Computed values

Zr$_{40}$Al$_{10}$C$_{20}$N in Amm2, orthorhombic, NM calculation by r2SCAN meta-GGA → formation energy -0.74 eV per atom
Bi$_{24}$SnGeO$_{40}$ in P23, cubic by r2SCANh → formation energy -1.31 eV per atom
PtHg$_7$As$_{16}$ in P-1, triclinic by r2SCAN+rVV10 → formation energy 0.06 eV per atom
LuPd$_2$Cu in Pnma, orthorhombic by r2SCAN meta-GGA → formation energy -0.64 eV per atom
Hg4CdSe5 in I-4m2 by r2SCAN meta-GGA → formation energy -0.35 eV per atom
CaCoGe$_2$O$_6$ in C2/c, monoclinic by r2SCAN+U → formation energy -2.16 eV per atom
MnSi$_2$ in P4/mmm, tetragonal by r2SCAN meta-GGA → formation energy -0.19 eV per atom
trigonal Na$_4$Ti$_5$O$_{12}$ by r2SCAN+rVV10 → formation energy -3.03 eV per atom
Ag2CdSnSeS3 in Cm by r2SCAN meta-GGA → formation energy -0.44 eV per atom
Ga(SH)S in Pna21 by r2SCAN+rVV10 → formation energy -0.56 eV per atom
Co$_2$Te$_3$O$_8$ in C2/c, monoclinic by DFT (PBEsol) → formation energy -0.94 eV per atom; vs experimental value: formation enthalpy = -1.207 eV/atom (powder, 298.15 K, acid-solution calorimetry in 5 N HCl)
Tl$_6$MgCl$_8$ in Fm-3m, cubic by HSEsol → formation energy -1.22 eV per atom
rock-salt SnTe in Fm-3m, cubic by optB86b-vdW → formation energy -0.30 eV per atom; vs experimental value: formation enthalpy = -61.1 kJ/mol (cubic)
Cu3Au-type Mn$_3$Ge by r2SCAN meta-GGA → formation energy -0.13 eV per atom
BaCu$_2$O$_2$ in I4$_1$/amd, tetragonal by DFT (PBEsol) → formation energy -1.37 eV per atom
TiSn15Te16 in Im-3m by r2SCAN+rVV10 → formation energy -0.29 eV per atom